DFT results

DFT-HSE06 predicts that NiV [Pm-3m] has a theoretical energy band gap of 0.00 eV. DFT-HSE06 predicts that Ta2GaC MAX phase [P63/mmc] (+2.4% uniaxial strain along [1-100]) has a theoretical energy band gap of 0.00 eV. HISS gives CeGa6Ir2La [Amm2] (-1% (001) biaxial strain) a theoretical energy band gap of 0.00 eV. DFT-HSE06 predicts that ScZnInO4 [Imma] has a theoretical energy band gap of 4.06 eV. LC-ωPBE predicts that Ag2AlO4Sc [P-3m1] (superlattice with a 1 + 1 repeat) has a theoretical energy band gap of 8.50 eV. DFT-HSE06 predicts that Fe2MnPb3 [Cmmm] has a theoretical energy band gap of 0.00 eV. MS2 gives AgGaSe2O8 [C2/m] (on the lattice of AgInSe2O8) a theoretical energy band gap of 1.32 eV. r2SCAN0+SOC gives O5Sr4Zn [I4/mmm] a theoretical energy band gap of 4.69 eV. DFT-r2SCAN gives wolframite-type magnesium molybdate (under an applied pressure of 6 GPa) a theoretical energy band gap of 2.93 eV. Experimentally, MgMoO4 (C2/m) at ambient pressure has a band gap of 4.97 eV (single crystal, optical absorption edge). evGW0@r2SCAN predicts that CaGe3S4 [Pm] (+2.4% (010) biaxial strain) has a theoretical energy band gap of 1.19 eV. DFT-HSE06 predicts that Mg2RaS2Te [Immm] has a theoretical energy band gap of 2.24 eV. revTPSS predicts that MoPdZr2 [P4/mmm] (fixed Ti2MoPd cell) has a theoretical energy band gap of 0.00 eV. GFN1-xTB (tight binding) gives C4Si3Ti [Amm2] (+1% (001) biaxial strain) a theoretical energy band gap of 0.98 eV. DFT (LDA) predicts that As2CaGa2O7 [R32] has a theoretical energy band gap of 3.83 eV. DFT-r2SCAN gives Au2CdSe3SiTe [Cm] a theoretical energy band gap of 0.54 eV. r2SCAN+D3(BJ) gives As4Se5 [P21/m] a theoretical energy band gap of 1.47 eV. SCAN gives NiPTa [P63/mmc] (fixed HfNiP cell) a theoretical energy band gap of 0.00 eV. DFT-HSE06 predicts that CsSbTe2 [R-3m] has a theoretical energy band gap of 1.10 eV. DFT-HSE06 gives chalcopyrite CuInSe2 [I-42d] (-1.6% uniaxial strain along [110]) a theoretical energy band gap of 0.72 eV. Measurements on unstrained CuInSe2 (chalcopyrite, I-42d) find a band gap of 1.02 eV (approximate). DFT-HSE06 gives Ag2Ba2S5Sc2Se [Cm] a theoretical energy band gap of 1.52 eV. HSE03 gives S12Sc6Te [R-3] a theoretical energy band gap of 0.20 eV. PBEsol+D3(BJ) gives antifluorite sodium selenide a theoretical energy band gap of 2.24 eV. DFT-HSE06 predicts that Ga2In3P2Sb3 [C2] (+0.8% (010) biaxial strain) has a theoretical energy band gap of 0.78 eV. DFT-HSE06 gives Cd2Fe3Si [R-3m] (+0.8% biaxial strain in the (0001) plane) a theoretical energy band gap of 0.00 eV. DD-r2SCANH gives CsH6InLiRb [P3m1] a theoretical energy band gap of 3.88 eV. DFT (LDA) predicts that MoSi2Ta2 [P4/mbm] has a theoretical energy band gap of 0.00 eV. B3LYP predicts that MgSnO2 [I4mm] (+1% biaxial strain in the (100) plane, other dimensions held) has a theoretical energy band gap of 3.30 eV. rMS-RPBEl gives magnesium silicon arsenide [Pna21] a theoretical energy band gap of 1.73 eV. As measured, MgSiAs2 (I-42d) has a band gap of 1.83 eV. DFT-HSE06 predicts that Br2Ca4STe [P2/m] has a theoretical energy band gap of 0.00 eV. HISS predicts that AsNbZr [I4/mmm] ((001)-plane biaxial strain: +1.6%, cell clamped out of plane) has a theoretical energy band gap of 0.00 eV. DFT (LDA) predicts that magnesium germanium arsenide [I-42d] (under an applied pressure of 1.5 GPa) has a theoretical energy band gap of 0.86 eV. DFT-PBEsol gives Zn2GeTe4 [I-42m] (+0.75% uniaxial strain along [100]) a theoretical energy band gap of 0.37 eV.